Calculated properties

Task: estimate the vdW-DF-cx result for Zr3Te5Se (space group R3).
Answer: atomic volume 28.3 A^3/atom

Q: What does r2SCAN give for AlInO3 (space group R3m) (+1.5% [11-20] uniaxial strain)?
A: The strain energy is 1.552 meV/atom and the σ (uniaxial, tension positive) is 3.156 GPa.

Q: What does HSE06 give for Ga2In2NAs3 (space group Cm)?
A: The atomic volume is 21.9 A^3/atom.

Q: What does HSE06 give for CdZn3La2 (space group P-6m2) (remark: doubtful: the cell and its end members may not have kept one structure)?
A: The enthalpy of mixing ΔH_mix from the P6/mmm end members LaCd2 and LaZn2 is 16.51 meV/atom.

Q: What does r2SCAN give for Al4CO4 (space group Cmc21) (-1% [010] uniaxial strain)?
A: The cell parameter a is 5.751 Å, the lattice parameter b is 8.453 Å, the unit cell dimension c is 9.122 Å, the ρ is 2.755 g/cm3, the mean NN distance is 1.798 Å and the min. C–1NN distance is 1.897 Å.
Measurements on Al4CO4 (Cmc21) find a = 5.76, b = 8.537, c = 9.121 Å (diffraction, on the paper's own axes).

Task: estimate the MS-B86bl result for ZnAuCd2Ba (space group I4mm).
Answer: electronic density of states near the Fermi level (within about 0.2 eV) 0.606 states/eV per atom

Q: What does LDA give for ScCsS2 (space group P63/mmc)?
A: The lowest Γ-point phonon frequency excluding acoustic modes (imaginary reported as negative) is 53.04 cm⁻¹, the ε∞ (isotropic average) is 6.433, the directionally averaged long-wavelength refractive index is 2.536 and the double refraction (ne − no) is -0.221.

Q: What does r2SCAN give for LaCaN4 (space group C2) (at the lattice parameters of SrLaN4)?
A: The electron-phonon resistivity at 300 K is 32.2 uOhm cm.